A15 trimolybdenum silicide by DFT (PBEsol) → c33 503 GPa, c44 119 GPa, c66 119 GPa [lab value: C44 130 GPa (single crystal, nanoindentation)]
berthierite (FeSb2S4) by r2SCAN0 → lattice parameter a 11.732 Å, lattice parameter b 3.747 Å, c lattice constant 14.660 Å [lab value: a = 11.401, b = 3.758, c = 14.148 Å (diffraction, on the paper's own axes)]
cesium manganese tribromide (space group P6_3/mmc) by r2SCAN meta-GGA → shear modulus of a randomly oriented polycrystal 6.70 GPa, orientation-averaged Young's modulus 17.5 GPa, isotropic Poisson's ratio 0.304, c12 9.3 GPa, c13 5.2 GPa, c33 40.8 GPa [lab value: C33 39.3 GPa (single crystal, 298 K, ultrasonic phase comparison)]
lanthanum oxide bromide (space group P4/nmm) by HSEsol → lattice parameter a 4.106 Å, c lattice constant 7.395 Å [lab value: a = 4.14, c = 7.36 Å (PbFCl type)]
Tl2BiP2S7 (space group C2/c) by DFT (PBE) → calculated band-gap energy 2.11 eV
chalcopyrite ZnSnP2 (space group I-42d), on the r2SCAN structure by r2SCAN with independent particles and HSE06's gap, where absorption reaches 1 per μm → calculated optical gap 1.72 eV [lab value: band gap 1.45 eV (chalcopyrite)]
cubic BZO (space group Pm-3m) by RPBE → highest vibrational frequency at Γ including longitudinal-transverse optical splitting 638 cm^-1
BaSO4 (space group Pnma) by DFT-LDA (remark: of the electrons alone, at long wavelengths) → RI 1.73, birefringence 0.0188 [lab value: refractive index 1.637 (single value), size of the birefringence 0.012 (barytes, at 589 nm, gamma minus alpha)]
SrZrO3 (space group Pnma) by SCAN → enthalpy of formation -3.62 eV per atom [lab value: formation enthalpy -1767.3 kJ/mol (298 K)]
GdPdBi (space group F-43m) by DFT (PBEsol) → bulk modulus B0 86 GPa
CsYHgSe3 (cesium yttrium mercury selenide) (space group Cmcm) by HSEsol → lattice parameter a 4.217 Å, lattice parameter b 15.895 Å, c lattice constant 10.959 Å [lab value: a = 4.223, b = 15.839, c = 10.997 Å (153 K, diffraction, on the paper's own axes)]
YBCO-124 (Ba2YCu4O8) by BEEF-vdW → cell volume per atom 14.1 Å^3/atom [lab value: volume 13.49 Å³/atom (295 K, diffraction)]
CuSe3Br (space group Pmna) by r2SCAN meta-GGA → lattice parameter a 14.378 Å, lattice parameter b 4.860 Å, c lattice constant 7.540 Å [lab value: a = 14.363, b = 4.488, c = 7.696 Å (diffraction, on the paper's own axes)]
AlB2-type scandium diboride (space group P6/mmm) by PBE+D3 → shear modulus of a randomly oriented polycrystal 209 GPa, orientation-averaged Young's modulus 466 GPa, isotropic Poisson's ratio 0.115, c11 523 GPa, c12 48.2 GPa, c13 72.7 GPa [lab value: Young's modulus 480 GPa (experiment quoted from Levchenko et al.)]
ErPdBi (space group F-43m) by r2SCANh (remark: 4f levels left out) → calculated smallest direct band-gap energy Eg,dir 0.28 eV
orthorhombic cesium lead tribromide, geometry from r2SCAN plus rVV10 nonlocal correlation by PBEsol-1/2 → calculated band-gap energy 3.54 eV
manganese selenophosphate (space group R-3) by DFT-LDA → calculated band-gap energy 0.00 eV [lab value: optical gap 2.5 eV]
tetragonal CsAuI3 perovskite (space group I4/mmm) by vdW-DF-cx → lattice parameter a 8.169 Å, c lattice constant 11.901 Å [lab value: a = 8.285, c = 12.085 Å (tetragonal distorted perovskite, single crystal, 298 K, single-crystal X-ray diffraction)]
ferroelectric sodium nitrite by r2SCANh → calculated smallest direct band-gap energy Eg,dir 4.11 eV [lab value: optical gap 3.14 eV (single crystal, 298 K, approximate, optical absorption edge)]
cadmium tin diphosphide chalcopyrite, geometry from r2SCAN plus rVV10 nonlocal correlation by QSGW with the vertex → calculated band-gap energy 1.20 eV [lab value: band gap 1.17 eV]
spinel tin(IV) nitride by r2SCANh → shear modulus of a randomly oriented polycrystal 112 GPa, orientation-averaged Young's modulus 284 GPa, isotropic Poisson's ratio 0.262, c11 298 GPa, c12 148 GPa, c13 148 GPa [lab value: shear modulus 64 GPa (γ, spinel, nanoindentation)]
rocksalt rubidium hydride by rev-vdW-DF2 → calculated smallest direct band-gap energy Eg,dir 2.83 eV [lab value: band gap 4.91 eV (powder, optical transmission)]
Gd-Ag compound GdAg2 (space group I4/mmm) by DFT (PBEsol) → lattice parameter a 3.697 Å, c lattice constant 9.225 Å [lab value: a = 3.726 Å (C11 type)]
CsAg5Te3 (cesium silver telluride) (space group P4_2/mnm) by BEEF-vdW → calculated smallest direct band-gap energy Eg,dir 0.13 eV